ZrAuIn (P-62m, #189) by r2SCAN+rVV10 => calculated band gap 0.00 eV
double perovskite NaLaMgTeO6 by hybrid DFT (HSE06) => calculated band gap 4.72 eV
Cd3BeS4 (I-42m, #121) by DD-r2SCANH with spin-orbit coupling => calculated band gap 3.21 eV
V5Te8 (C2/m, #12) by DFT (r2SCAN) => calculated band gap 0.00 eV
FeCo2B (Pnma, #62) by DFT (r2SCAN) => calculated band gap 0.00 eV
Sr2PO3N (Pnma, #62) by hybrid DFT (HSE06) => calculated band gap 5.25 eV
In4S5 (C2/m, #12) by DD-RSH-CAM with spin-orbit coupling => calculated band gap 2.40 eV; vs measured: In4S5 (phase not stated): band gap = 0.9 eV (single crystal, 293 K, p-type, from half-maximum of long-wavelength photoresponse edge, photoconductivity spectral edge)
CdZn3S4 (I-42m, #121) by HSE06+D3 => calculated band gap 3.04 eV; vs measured: Cd0.25Zn0.75S (alloy, P63mc): band gap = 3.2 eV (film, optical absorption)